[optB88-vdW] magnesium lead selenide Mg2Pb3Se5 (I4/mmm), +0.8% uniaxial strain parallel to [100]: theoretical band gap = 0.63 eV
[r²SCAN] SiO2 (Cmce): theoretical band gap = 6.07 eV [experiment: SiO2 (amorphous, fused silica): band gap = 9.0 eV (298 K)]
[GW (G0W0@PBE)] MoSSe (P63mc) (remark: doubtful): theoretical band gap = 0.98 eV [experiment: MoSSe (P3m1): optical gap = 1.78 eV (film, 1 layer, 0 K, photoluminescence of the neutral exciton)]
[PBE0@PBE] Sn2S3Se (P21/m), -2.25% biaxial strain in the (001) plane, other dimensions held: theoretical band gap = 2.09 eV
[r²SCAN] SnSe2, sheet: theoretical band gap = 1.13 eV
[GGA-PBEsol] Mg2Cd4Se3Te3 (P3m1), -0.8% uniaxial strain parallel to [11-20]: theoretical band gap = 0.39 eV
[HSE] cassiterite (SnO2), (110)-plane biaxial strain: -0.75%: theoretical band gap = 2.59 eV [experiment: unstrained SnO2 (tetragonal, P42/mnm): band gap = 3.6 eV]
[GW (G0W0@LDA)] wurtzite BP (P63mc): theoretical band gap = 1.81 eV [experiment: BP (sphalerite): band gap = 2.1 eV (298 K, approximate)]
[GGA-PBEsol] HfSnSeS3, freestanding sheet, uniaxial ε = -1% along the shortest lattice translation: theoretical band gap = 0.00 eV
[PW91] tin lead silicide Sn3Pb3Si2 (P3m1), +2% uniaxial strain parallel to [1-100]: theoretical band gap = 0.00 eV
[HSEsol] calcium cadmium bismuth fluoride CaCdBiF (P4/nmm): theoretical band gap = 0.60 eV
[GGA-PBE] cobalt nickel silicide CoNi3Si4 (Pm), at 12 GPa: theoretical band gap = 0.00 eV
[HSE] ordered ZrSe1.2Te0.8 (P3m1): theoretical band gap = 0.00 eV
[GGA-PBE] T′-La2CuO4 (I4/mmm), +1.5% uniaxial strain parallel to [100]: theoretical band gap = 0.00 eV
[HSE06@PBE] hafnium tin oxide HfSnO4 (P-4m2): theoretical band gap = 3.16 eV
[r2SCANh] cadmium tin oxide CdSnO3 (R32), at 5 GPa: theoretical band gap = 2.07 eV [experiment: CdSnO3 (Pnma) at ambient pressure: optical gap = 3.0 eV (at an unstated temperature)]
[GGA-PBEsol] 51R-SiC (R3m): theoretical band gap = 1.88 eV [experiment: SiC (6H): band gap = 3.03 eV (indirect; same value listed for 0 K and room temperature)]
[r2SCAN+rVV10] vanadium chloride VCl3 (R-3) (remark: not the ground state): theoretical band gap = 0.00 eV [experiment: VCl3 (R-3): band gap = 2.08 eV (film, 1 layer, 4.3 K, scanning tunnelling spectroscopy)]
[LDA] NaLaPb2O6 (I-42m): theoretical band gap = 0.17 eV
[PBE0] CaTiO3 (Pm-3m), on the lattice of CaZrO3: theoretical band gap = 3.52 eV [experiment: unstrained CaTiO3 (Pnma): band gap = 3.4 eV]
[WC] Hf2Au (I4/mmm), +3% biaxial strain in the (001) plane: theoretical band gap = 0.00 eV
[HSE06@PBE] CdGeCl6, sheet: theoretical band gap = 4.04 eV
[MS2] zinc-blende Si0.5Sn0.5: theoretical band gap = 0.92 eV
[PBE0] beta-GaN: theoretical band gap = 3.55 eV [experiment: band gap = 3.3 eV (zincblende, 0 K, direct)]